First-principles data

tetragonal CeOBiS₂ in P4/nmm, #129 / MACE-MPA-0 (machine-learned potential) / cell volume per atom: 22 Å^3/atom
Y4N3 in R-3m / PBEsol / cell volume per atom: 17 Å^3/atom
tetragonal Y₃Ge₂ in P4/mbm, #127 / PBEsol / cell volume per atom: 24 Å^3/atom
L12 ZnPt₃ in Pm3̄m, #221 / HSE06 / cell volume per atom: 15 Å^3/atom [expt.: volume = 14.75 Å³/atom (diffraction)]
cubic K2SiF6 in Fm-3m / PBEsol / cell volume per atom: 15 Å^3/atom [expt.: volume = 14.47 Å³/atom (diffraction)]
Ba2CaSnTe4 in P2/m / PBEsol / cell volume per atom: 36 Å^3/atom
tetragonal Hf₂NbAg in P4/mmm, #123 / PBEsol / cell volume per atom: 19 Å^3/atom
tetragonal Nb₅In in P4/mmm, #123 / r2SCAN / cell volume per atom: 19 Å^3/atom
orthorhombic Sr₄Ag in Fdd2, #43 / PBEsol / cell volume per atom: 47 Å^3/atom
orthorhombic Mn₆Co₅Ge in Cmmm, #65 / PET-OMat-S (machine-learned potential) / cell volume per atom: 12 Å^3/atom
monoclinic Cd₃HgMg₄S₂Se₆ in Cm, #8 / PBEsol / cell volume per atom: 26 Å^3/atom
hexagonal Sc₂ZrAl₆ in P6/mmm, #191 / r2SCAN / cell volume per atom: 18 Å^3/atom
triclinic Ca₃Bi₃As₂PSeS₂ in P1, #1 / MACE-MPA-0 (machine-learned potential) / cell volume per atom: 26 Å^3/atom
MoWRu4Ni4 in Amm2 / r2SCAN / cell volume per atom: 13 Å^3/atom
monoclinic Ca₂Mn₂P₂N in C2/m, #12 / PBEsol / cell volume per atom: 15 Å^3/atom
orthorhombic ZrTi₂V₆Mn₃ in Immm, #71 / PBEsol / cell volume per atom: 13 Å^3/atom
LaZn2GaGe in Imm2 / SevenNet-l3i5 (machine-learned potential) / cell volume per atom: 20 Å^3/atom
Ca2SCl2 in R-3m / vdW-DF-C09 / cell volume per atom: 25 Å^3/atom
trigonal Nb₃S₄ in P3̄m1, #164 / r²SCAN+D3(BJ)-ATM+SOC / cell volume per atom: 17 Å^3/atom
orthorhombic AgCu₂BiSe₄ in Fmm2, #42 / HISS / cell volume per atom: 25 Å^3/atom
monoclinic Y₄Ga₂O in P2₁/m, #11 / r2SCAN / cell volume per atom: 24 Å^3/atom
hexagonal KF in P6₃/mmc, #194 / PET-MAD-S 1.6 (machine-learned potential) / cell volume per atom: 19 Å^3/atom [expt.: KF (Fm-3m): volume = 19.11 Å³/atom (diffraction)]
orthorhombic La₄HF₃Cl₈ in Imm2, #44 / HSE06+D3 / cell volume per atom: 24 Å^3/atom
Ca4Pd3AuAl4Ge4 in R3m / PET-MAD-S 1.6 (machine-learned potential) / cell volume per atom: 21 Å^3/atom
hexagonal Ba₂Pt₃Zn₆ in P6̄2m, #189 / PBEsol / cell volume per atom: 20 Å^3/atom
tetragonal V₅Al₃ in I4/mmm, #139 / r2SCAN / cell volume per atom: 14 Å^3/atom
K2HF in R-3m / HSE06 / cell volume per atom: 21 Å^3/atom
monoclinic LaSb₂ in P2₁/c, #14 / PBEsol / cell volume per atom: 29 Å^3/atom
InAl5Se5S in Cm / rev-vdW-DF2 / cell volume per atom: 25 Å^3/atom
cubic NbMnNiAl in F4̄3m, #216 / PBEsol / cell volume per atom: 13 Å^3/atom
tetragonal Pt₈Si in I4/mmm, #139 / SOGGA / cell volume per atom: 15 Å^3/atom
Sr4O3 in P-43m / r2SCAN / cell volume per atom: 27 Å^3/atom